First-principles data

At the LDA level, OsAlO4 (P21/c) shows an electronic DOS in a window of about ±0.4 eV centered on the Fermi energy of 0.544 states/eV per atom, a spin polarization ratio near the Fermi energy of -11.01 % and a max. atomic spin moment ms of 0.317 μ_B.
According to r2SCAN, Cd3Hg2S4Te (Imm2, No. 44) (-3% (100) biaxial strain) has a total energy per atom referenced to zero strain of 11.97 meV per atom and an average in-plane normal stress (+ tensile, − compressive) of -2.299 GPa.
At the MS2 level, Si4GeSn3 (Cm, No. 8) (remark: doubtful: the gap is so narrow that the bands may be crossed or inverted) shows a theoretical bandgap of 0.14 eV.
According to EAM (force field), Ni7Au (Fm-3m, No. 225) has a frequency of the lowest Γ-point optical mode (negative values denote imaginary frequencies) of 92.69 1/cm.
According to PBEsol, SrPtAl2Si (I4mm, No. 107) has an intrinsic resistivity at 300 K of 17.1 uOhm cm.
According to TASK, CsAuHgTe2 (Cmme, No. 67) has a theoretical bandgap of 1.39 eV.
According to SevenNet-0+D3(BJ) (machine-learned potential), Cs2YbCl4 (I4/mmm, No. 139) (+0.75% (001) biaxial strain) has a mean atomic volume of 35.3 Å3/atom.
According to DD-RSH-CAM, LiNbO3-type ZnTiO3 (R3c) (+1.6% uniaxial strain along [1-100], other dimensions held) has a theoretical bandgap of 5.80 eV. When unstrained ZnTiO3 (R-3) is measured, the band gap is 3.06 eV.
At the PBEsol level, Na3AgCl3Br (Pm-3m, No. 221) shows a VRH shear modulus G of 13.81 GPa, a Young's modulus (Voigt–Reuss–Hill average) of 36.07 GPa, a C11 of 58.53 GPa, a C12 of 17.22 GPa, a C44 of 10.49 GPa and a frequency of the highest optical mode at Γ in the computed cell of 211.6 1/cm.
At the HSE06+D3 level, H (Pa-3, No. 205) (at 1 GPa) (remark: without LO-TO splitting) shows a top zone-centre optical mode of 4359 1/cm. In the lab, H2 (P63/mmc) at ambient pressure shows a highest zone-centre phonon of 4150 cm⁻¹ (coherent Raman spectroscopy of the Q1(0) vibron).
According to AFQMC, InSbSSe2 (P3m1, No. 156) has an atomization energy per atom of 3.204 eV per atom.
At the PBEsol level, EuAg2Si2 (I4/mmm, No. 139) shows a lattice constant a of 4.218 angstrom, a lattice parameter c of 10.48 angstrom, a theoretical density of 7.550 g/cm³ and a mean NN distance of 2.590 angstrom. Experiment gives it a = 4.309, c = 10.49 Å (diffraction).